First-principles data

CuCrO2 (space group Cmcm), +3% uniaxial strain along [100] / PET-OMat-S (machine-learned potential) / atomic volume 11.7 A^3/atom; vs lab value: unstrained CuCrO2 (R-3m): volume 10.91 Å³/atom (diffraction)
PdNi2Sn4 (space group R-3m, No. 166) / PBEsol (remark: without LO-TO splitting) / highest phonon wavenumber at q = 0 (without LO–TO splitting) 218 1/cm
CaPbSe2 (space group P4/mmm) / r2SCAN / theoretical bandgap 0.99 eV
Cu3TaSe2Te2 (space group Cmm2, No. 35) / DD-RSH-CAM / theoretical bandgap 2.08 eV